Simulation summary

monoclinic CaInBi2 [C2/m, No. 12] by PBEsol → volume 28.4 Å³ per atom
monoclinic HfNbSe4 [P2/m, No. 10] by rVV10 → volume 24.1 Å³ per atom
monoclinic Ba2AlIn3Se4Te4 [Pm, No. 6] by r²SCAN → static dielectric constant 11.1
rhombohedral ordered AlP0.875As0.125 [R3m, No. 160] by rVV10 → calculated band gap 1.32 eV
tetragonal VGe2 [I4/mmm, No. 139] by RPA@r²SCAN → formation energy -0.12 eV per atom
B35 FeGe, uniaxial strain ε = -2.4% along [1-100] by r²SCAN+rVV10 → net magnetic moment 1.07 μB per atom [measured: FeGe (P213): net moment = 0.5 μB/atom (on a bulk sample)]
tetragonal ordered Mg0.8Zn0.2O [I4/mmm, No. 139] by DD-r²SCANH → calculated band gap 6.22 eV
monoclinic Cs2HfCl4Br2 [C2/m, No. 12], under biaxial strain of +1% in the (100) plane by PBEsol → energy relative to the unstrained cell 0.387 meV/atom, mean in-plane stress, positive in tension 0.187 GPa
Mg2Pt5Cu [I4/mmm] by rVV10 → volume 15.7 Å³ per atom
orthorhombic Pt2Pd2Zn [Immm, No. 71] by r²SCAN+D3(BJ) → density of states within about 0.2 eV of the Fermi level 0.933 states/eV per atom
rhombohedral Al2NP [R3m, No. 160], at p = 5 GPa by LDA → volume 14.1 Å³ per atom
rhombohedral Ca3Sc4O9 [R3, No. 146], at the lattice parameters of Sr3Sc4O9 by rVV10 → calculated band gap 3.81 eV
cubic Cs2AgAlCl6 [Fm-3m, No. 225], at the lattice parameters of Cs2KAlCl6 by r²SCAN (remark: without LO-TO splitting) → highest zone-center phonon frequency 272 cm⁻¹
tetragonal BaNi2P4 by BEEF-vdW → density of states within about 0.2 eV of the Fermi level 0.424 states/eV per atom
trigonal Hf6N2O [P-31m, No. 162] by MACE-MPA-0 (machine-learned potential) → volume 15.4 Å³ per atom
TaPt2Ag [P4/mmm], on the lattice of HfPt2Ag by r²SCAN → mean distance to the nearest neighbour 2.786 Å, mean distance from the Ta site to its 10 nearest neighbours 2.808 Å
trigonal SnPtS2Te2 [P3m1, No. 156] by r²SCAN+D3(BJ) → volume 25.3 Å³ per atom
BP [P63/mmc], at 2 GPa by r²SCAN → lattice constant a 3.050 Å, lattice constant c 5.061 Å, density 3.404 g/cm³, mean distance to the nearest neighbour 2.168 Å, mean distance from the B site to its 6 nearest neighbours 2.168 Å [measured: BP (cubic, F-43m) at ambient pressure: density = 2.97 g/cm³]
cubic MgYScAl [F-43m, No. 216] by r²SCAN → density of states within about 0.2 eV of the Fermi level 0.590 states/eV per atom, mean Fermi velocity 3.593 10⁵ m/s, Drude plasma energy (mean over directions) 3.123 eV, resistivity times mean free path, ρλ (mean over directions) 19.68 10⁻¹⁶ Ω m²
cubic FeSi [Pm-3m, No. 221], under biaxial strain of -2% in the (110) plane by TPSS → volume 10.0 Å³ per atom
Ca2TiPbO6 [Fm-3m] by PBEsol (remark: doubtful) → hole mass (harmonic mean over directions) 1.136 m_e
rhombohedral Au2Mg3 [R-3m, No. 166] by r²SCAN → volume 20.0 Å³ per atom
cubic Cs2PbZnF6 [Fm-3m, No. 225] by PET-MAD-S 1.6+D3(BJ) (machine-learned potential) → bulk modulus 60 GPa
trigonal SnSi5C6 [P3m1, No. 156] by r²SCAN (remark: without LO-TO splitting) → highest zone-center phonon frequency 943 cm⁻¹